Task: estimate the r2SCAN meta-GGA result for WC-type MoN in P-6m2.
Answer: average volume per atom 10 Å³ per atom
Experiment gives MoN (P63mc) a volume of 10.01 Å³/atom (diffraction).

Task: estimate the PBE+U result for Fe1 Mg1 O6 Ti2 in P1.
Answer: unit-cell parameter a 5.115 Å, b 5.116 Å and c-axis lattice parameter 5.550 Å

Q: What does GGA-PBE give for CuIn2PS2 in I-4m2?
A: The average volume per atom is 23 Å³ per atom.

Task: estimate the GGA-PBEsol result for Ge1 Hf1 Pd4 in P-6m2.
Answer: near-Fermi-level density of states (DOS, window half-width ≈ 0.2 eV) 0.588 states/eV per atom

Task: estimate the PET-OMat-S (machine-learned potential) result for hafnium(IV) carbide in P6_3mc (remark: doubtful: it relaxed to a cell whose proportions differ from the given one's by over 8%).
Answer: average volume per atom 15 Å³ per atom

Task: estimate the GGA-PBE result for MnP-type platinum monogermanide in Pnma.
Answer: average volume per atom 17 Å³ per atom
Experimentally, it has a volume of 16.08 Å³/atom (diffraction).

Task: estimate the GGA-PBE result for copper(II) sulphide in P4_2/mmc.
Answer: lowest Γ-point phonon frequency excluding acoustic modes (imaginary reported as negative) 121.2 cm⁻¹

Task: estimate the GFN1-xTB (tight binding) result for wurtzite Si0.5Ge0.5 in P6_3mc ((10-10) in-plane biaxial strain of +2.4%).
Answer: lowest Γ-point phonon frequency excluding acoustic modes (imaginary reported as negative) 66.74 cm⁻¹